compound & symmetry & case & expt. & functional & remark & result \\
\hline
CoNi$_{3}$Cu$_{2}$Sn$_{2}$ & Fmmm, #69 & at 6 GPa & - & DFT (PBEsol) & - & calculated band gap E$_{g}$ 0.00 eV \\
ZnBr$_{2}$ & P$\bar{3}$m1, #164 & - & ZnBr2 (I41/acd): volume = 29.42 Å³/atom (diffraction) & r2SCAN+D3(BJ) & - & mean atomic volume 25.0 Å^3/atom \\
Y$_{3}$Ru$_{2}$Ni & P4/mmm, #123 & - & - & r2SCAN meta-GGA & - & DOS near E$_{F}$ (about ±0.2 eV) 0.371 states/eV per atom; Drude plasma energy ħω_p averaged over directions 4.474 eV; bare in-plane plasma frequency ω$_{p}$,ab 4.019 eV; Drude plasma frequency for light polarized along c 5.267 eV; (ρλ)_avg over directions 16.44 10⁻¹⁶ Ω m²; ρ$_{0λ}$ within the basal plane 19.58 10⁻¹⁶ Ω m² \\
Tl$_{3}$TeBr & C2/m, #12 & +3% biaxial strain in the (100) plane, other dimensions held & - & HSE06 hybrid DFT & without LO-TO splitting & highest phonon wavenumber at q = 0 (without LO–TO splitting) 93 cm^-1 \\
Ba2SiTe4 & P21/m & - & - & HSE06 hybrid DFT & - & heat of formation -1.25 eV per atom \\
ScTiNi$_{4}$Al$_{2}$ & P4/mmm, #123 & - & - & DFT (PBEsol) & - & DOS near E$_{F}$ (about ±0.2 eV) 0.662 states/eV per atom; VRH shear modulus G 69.77 GPa; modulus of elasticity (Hill average) 182.7 GPa; elastic stiffness c11 273.2 GPa; elastic stiffness c12 82.84 GPa; elastic stiffness c13 127.7 GPa \\
GeSi$_{2}$ & I$\bar{4}$m2, #119 & -2.4% uniaxial strain along [001] & - & HSE06 hybrid DFT & - & calculated band gap E$_{g}$ 0.75 eV \\
Rb2LaBiTe4 & P2/m & - & - & r2SCAN meta-GGA & - & mean atomic volume 40.4 Å^3/atom \\
TiSn3S4Se4 & P3m1 & - & - & DFT-LDA & doubtful: the gap is so narrow that the bands may be inverted & CBM effective mass 0.98 mₑ \\
MgZn$_{2}$In$_{2}$Se$_{6}$ & P1, #1 & - & - & r2SCAN meta-GGA & - & mean atomic volume 26.5 Å^3/atom \\
SrCoO6I & P312 & - & - & DD-RSH-CAM & - & calculated minimum vertical band gap 7.043 eV \\
GeSb$_{2}$Se$_{2}$Te$_{2}$ & R$\bar{3}$m, #166 & - & - & HSE06 hybrid DFT & - & calculated band gap E$_{g}$ 0.00 eV \\
Hf2CoPdGe2 & P3m1 & - & - & DFT (PBEsol) & - & elastic stiffness c33 216.5 GPa; elastic stiffness c44 86.17 GPa; Drude plasma energy ħω_p averaged over directions 2.444 eV; bare in-plane plasma frequency ω$_{p}$,ab 2.836 eV; Drude plasma frequency for light polarized along c 1.356 eV; (ρλ)_avg over directions 23.68 10⁻¹⁶ Ω m² \\
PbZn$_{4}$S$_{3}$Se$_{2}$ & C2/m, #12 & - & - & r2SCAN meta-GGA & - & calculated minimum vertical band gap 0.790 eV \\
Ru$_{4}$HfSi$_{3}$ & Im$\bar{3}$m, #229 & - & - & r2SCAN meta-GGA & - & VRH shear modulus G 125.8 GPa; modulus of elasticity (Hill average) 325.7 GPa; highest phonon frequency at q = 0 for the cell used in the calculation 299.6 cm^-1; formation energy referenced to the Pm$\bar{3}$m phases of RuSi and RuHf 10.56 meV per atom; VRH Poisson's ratio 0.294; longitudinal acoustic velocity (polycrystalline average) 6.465 km/s \\
Y2Co2RhSn & C2/m & - & - & PBEsol+SOC & - & DOS near E$_{F}$ (about ±0.2 eV) 0.969 states/eV per atom; maximum local spin moment 0.351 μB; largest orbital moment magnitude on any atom 0.041 μB \\
BaCdMgTe3 & Cmcm & - & - & r2SCAN meta-GGA & - & mean atomic volume 33.0 Å^3/atom \\
BaRu$_{2}$Cd & R$\bar{3}$m, #166 & - & - & PET-OMat-S (machine-learned potential) & - & elastic stiffness c44 8.64 GPa; VRH Poisson's ratio 0.394; longitudinal acoustic velocity (polycrystalline average) 3.459 km/s; aggregate shear-wave velocity V$_{S}$ 1.445 km/s; Debye temperature (elastic) 162.2 K \\
Ag$_{4}$TiTe$_{4}$ & I$\bar{4}$2m, #121 & - & - & PET-OMAD-S+D3(BJ) (machine-learned potential) & - & wavenumber of the lowest-lying optical phonon at the Brillouin zone centre (negative if imaginary) 19.43 cm^-1 \\
Ba3Hf2S7 & I4/mmm & - & - & revTPSS & - & CBM effective mass 0.25 mₑ \\
Zr$_{4}$CN$_{3}$ & Pm, #6 & on the lattice of Nb4CN3 & - & HSE06 hybrid DFT & - & DOS near E$_{F}$ (about ±0.2 eV) 0.264 states/eV per atom \\
SrMg$_{2}$Si$_{2}$ & I4/mmm, #139 & - & - & SCAN+rVV10 & - & heat of formation -0.38 eV per atom \\
Al$_{4}$NAs$_{2}$Sb & I$\bar{4}$2m, #121 & at 0.5 GPa & - & rSCAN & - & calculated minimum vertical band gap 1.408 eV \\
Bi$_{2}$ScYO$_{8}$ & P2 & - & - & DFT-LDA & doubtful & orientationally averaged effective hole mass (harmonic average) 2.382 mₑ \\
Nb$_{2}$Mo$_{4}$IrAl & Pm, #6 & - & - & r2SCAN meta-GGA & - & length of lattice vector a 5.008 angstrom; unit-cell parameter b 5.018 angstrom; cell length c 5.052 angstrom; ρ 10.32 g cm⁻³; average nearest-neighbor distance 2.577 angstrom; cell angle beta (conventional cell) 90.34 degrees \\
MgLa$_{2}$SiO$_{6}$ & R$\bar{3}$, #148 & on the lattice of MgY2SiO6 & - & LAK & - & calculated minimum vertical band gap 4.625 eV \\
NaO$_{3}$ & P2$_{1}$, #4 & at 20 GPa & - & HSE06 hybrid DFT & doubtful: the cell's symmetry or starting geometry may have kept it from a lower structure & wavenumber of the lowest-lying optical phonon at the Brillouin zone centre (negative if imaginary) 86.85 cm^-1 \\
Bi$_{2}$GeSb$_{2}$Te$_{7}$ & P$\bar{3}$m1, #164 & - & - & rVV10 & without LO-TO splitting & highest phonon wavenumber at q = 0 (without LO–TO splitting) 155 cm^-1 \\
AuGeBi & P3m1 & - & - & r2SCAN meta-GGA & - & heat of formation 0.13 eV per atom \\
ZnAl$_{2}$Se$_{4}$ & P$\bar{4}$2m, #111 & - & ZnAl2Se4 (I-4): band gap = 3.5 eV (single crystal, 298 K) & GW (G₀W₀@PBEsol) & - & calculated band gap E$_{g}$ 3.26 eV \\
W$_{3}$SnSe$_{4}$Te$_{4}$ & Pmm2, #25 & - & - & rev-vdW-DF2 & - & calculated band gap E$_{g}$ 0.00 eV \\
Y2TiNiCu2Al3 & Amm2 & - & - & DFT (PBEsol) & - & wavenumber of the lowest-lying optical phonon at the Brillouin zone centre (negative if imaginary) 98.96 cm^-1; total EPC strength λ 0.599; conduction-electron mean free path at 300 K 2.311 nm \\